Computed values

Compound, Symmetry, System, Theory, Remark, Average volume per atom [Å³ per atom], experimental value
CuAu-ordered GaAlN2, P-4m2, -, r2SCAN, -, 11.1, -
Si3C2Ge, Imm2, -3% biaxial strain in the (001) plane, PBE, -, 12.9, -
InCuO, Aem2, -3% uniaxial strain along [100], PBE, -, 17.8, -
calcite-type MgCO3, -, +1.5% (11-20) biaxial strain, MACE-MPA-0 (machine-learned potential), -, 9.9, unstrained MgCO3 (R-3c): volume 9.32 Å³/atom (diffraction)
N3 Ta2 V1, "P-6, no. 174", -, PBE, -, 10.8, -
Li3GeC2, Imm2, -, PBE, -, 15.4, -
Al3 In2 N3 Sb2, "Cm, no. 8", -, PET-OMAD-S (machine-learned potential), -, 18.4, -
Au1 Na1 Te1, "P6_3/mmc, no. 194", -, PBE+D3(BJ), -, 25.1, volume 25.54 Å³/atom (diffraction)
ordered Li4Si0.5Ge0.5O4, "Amm2, no. 38", -, SevenNet-0 (machine-learned potential), -, 9.7, -
ordered Sn0.5Ge0.5O2, "Pnc2, no. 30", -3% (001) biaxial strain, r2SCAN, -, 10.2, -
Pd2AuAg, Pmm2, -, EAM (force field), -, 15.8, -
ordered HgS0.5Se0.25Te0.25, "P1, no. 1", "P1 site ordering, fraction of unlike pairs = 58%", PBEsol, -, 28.5, -
Li8 O6 Sn1, "R-3, no. 148", -, rigid-ion Morse (force field), -, 8.9, volume 8.77 Å³/atom (diffraction)
Mo1 Re1 Te4, "P-6m2, no. 187", under 3 GPa, PBE+D3(BJ), -, 22.4, -
TiNiSi4, Amm2, at 4 GPa, PBE, -, 13.1, -
Hf1 S8 Sn3, "C2/m, no. 12", +0.5% (100) biaxial strain, MACE-MPA-0+D3(BJ) (machine-learned potential), -, 22.2, -
Al1 Ga1 O3, "R32, no. 155", -, SevenNet-0+D3(BJ) (machine-learned potential), -, 9.2, -
ordered W0.5Mo0.5Ru3, "P-6m2, no. 187", -1% (0001) biaxial strain, PBEsol, -, 13.6, -
C2 Hf1 Si1, "P3m1, no. 156", [0001] axis strained uniaxially by +1%, MACE-MPA-0 (machine-learned potential), doubtful: it relaxed to a cell whose proportions differ from the given one's by over 8%, 13.1, -
ordered In0.5Ga0.5N, "P4/mmm, no. 123", -, PET-OMat-S (machine-learned potential), -, 11.6, -
hexagonal YPdAl, -, -, PET-OMat-S (machine-learned potential), doubtful: it relaxed to a cell whose proportions differ from the given one's by over 8%, 20.1, -
Cl1 Ni2 P1, "P-4m2, no. 115", +2% (001) biaxial strain, PBE, -, 16.3, -
ordered Al1.5In0.5BN3, "P1, no. 1", -, PET-MAD-S 1.6+D3(BJ) (machine-learned potential), -, 9.2, -
Ag3 In1 Ni2, "P-6m2, no. 187", -1% (0001) biaxial strain, r2SCAN, -, 15.6, -
B1 In2 N4 Sc1, "Pm, no. 6", -, PET-MAD-S 1.6 (machine-learned potential), -, 12.7, -
ordered MgGe0.5Si0.5O3, "Cc, no. 9", -, PBE, -, 11.7, -
C2 Ca3 Sn2 Zr3, "P-4m2, no. 115", +1% (100) biaxial strain, PBEsol, -, 20.9, -
SnSi6C7, R3m, -1% biaxial strain in the (0001) plane, PBEsol, -, 10.9, -
Ga4Al2P3Sb3, P-4m2, -1.2% uniaxial strain along [110], SevenNet-0 (machine-learned potential), -, 24.7, -
hexagonal close-packed Zr, -, -, TPSS, -, 23.0, volume 23.28 Å³/atom (diffraction)
ordered Ta0.25Nb0.75O2, "C2/m, no. 12", under 5 GPa, SevenNet-l3i5 (machine-learned potential), -, 12.0, -
In2AlAs3, P3m1, -, r2SCAN, -, 26.5, -